DFT results

[r2SCAN meta-GGA] U4ReOsAl6 (No. 164), +1.5% uniaxial strain along [0001]: theoretical bandgap energy = 0.00 eV
[r2SCAN meta-GGA] BaPdRhGe2 (No. 22): theoretical bandgap energy = 0.00 eV
[DFT (PBEsol)] Os4Ni5 (No. 139): theoretical bandgap energy = 0.00 eV
[r2SCAN+D3(BJ)] Ge3S5Te (No. 156): theoretical bandgap energy = 0.00 eV
[HSE06 hybrid DFT] Hg3Sn3S2Te4 (No. 99): theoretical bandgap energy = 0.00 eV
[B3PW91] Sn2CSi5 (No. 35) (remark: doubtful: the step to a band edge, which was taken from another method's bands, may not hold here): theoretical bandgap energy = 0.00 eV
[DFT-LDA] TaW6Ti (No. 123): theoretical bandgap energy = 0.00 eV
[TPSSh] RuAg2O2F4 (No. 12), -3% biaxial strain in the (010) plane, other dimensions held: theoretical bandgap energy = 1.53 eV
[HSE06 hybrid DFT] CoIn2 (Fddd), at 5 GPa: theoretical bandgap energy = 0.00 eV
[r2SCAN meta-GGA] Hf2Nb2CN (No. 156): theoretical bandgap energy = 0.00 eV
[HSE06 hybrid DFT] L12 TiPd3 (No. 221), -3% biaxial strain in the (111) plane: theoretical bandgap energy = 0.00 eV
[r2SCAN meta-GGA] δ-Ni5Ga3: theoretical bandgap energy = 0.00 eV
[HSE06 hybrid DFT] Nb5Ru (No. 123), +2% biaxial strain in the (001) plane: theoretical bandgap energy = 0.00 eV
[HSE06 hybrid DFT] La3Au3Sb4 (No. 220): theoretical bandgap energy = 0.91 eV [experimental value: band gap = 0.15 eV (polycrystal, optical reflectivity)]
[r2SCAN meta-GGA] Zr2Pd7 (No. 12), on the lattice of Zr2Ni7: theoretical bandgap energy = 0.00 eV
[BEEF-vdW] CoPtNi3Al3 (No. 38): theoretical bandgap energy = 0.00 eV
[DFT-LDA] FeAg2Al3Ga3 (No. 189): theoretical bandgap energy = 0.00 eV
[HSEsol] SbB3P3As (No. 8): theoretical bandgap energy = 0.00 eV
[PBE0] BaSn2Te3 (No. 164), +1.2% uniaxial strain along [0001]: theoretical bandgap energy = 1.38 eV
[HSE06 hybrid DFT] W3Co2Al3 (P-62m), +2.4% biaxial strain in the (11-20) plane: theoretical bandgap energy = 0.00 eV
[HISS] Pt6Pd5Si (Cmmm): theoretical bandgap energy = 0.00 eV
[PBEsol+DMFT] Ta2Ni2Zn3 (No. 12): theoretical bandgap energy = 0.00 eV
[HSE06 hybrid DFT] SrMg2NiF8 (No. 10), spins 120° spiral: theoretical bandgap energy = 6.44 eV
[HSE06+D3(BJ)] Hf3Ti2Se9Te (P3m1), -1.5% uniaxial strain along [11-20]: theoretical bandgap energy = 0.00 eV
[HSE06 hybrid DFT] In5P2As3 (No. 119): theoretical bandgap energy = 0.74 eV [experimental value: In5P2As3 (alloy, F-43m): band gap = 0.79 eV (film, 77 K, photoluminescence)]
[PBE0@PBE] lead metaantimonate (No. 162), -4.5% biaxial strain in the (0001) plane: theoretical bandgap energy = 4.61 eV [experimental value: PbSb2O6 (P-31m): optical gap = 3.54 eV (taking the edge as indirect, at an unstated temperature, by diffuse reflectance, on a powder)]
[HSE06 hybrid DFT] SrZn2Au2Al2 (No. 166): theoretical bandgap energy = 0.00 eV
[PBEsol+DMFT] Ti7Te (No. 225), at 12 GPa: theoretical bandgap energy = 0.00 eV
[HSE06 hybrid DFT] CrMnAs2 (No. 31), +0.5% biaxial strain in the (100) plane (remark: doubtful: it relaxed to a cell whose proportions differ from the given one's by over 8%): theoretical bandgap energy = 0.00 eV
[evGW0@r2SCAN] Sc2In2P3F3 (No. 5), +1.5% uniaxial strain along [010]: theoretical bandgap energy = 1.54 eV
[HSEsol] Ti3Ru3IrPt2Sn3 (Imm2): theoretical bandgap energy = 0.00 eV
[sX-LDA] C4H4Cl2 (No. 2), at 1.5 GPa: theoretical bandgap energy = 2.98 eV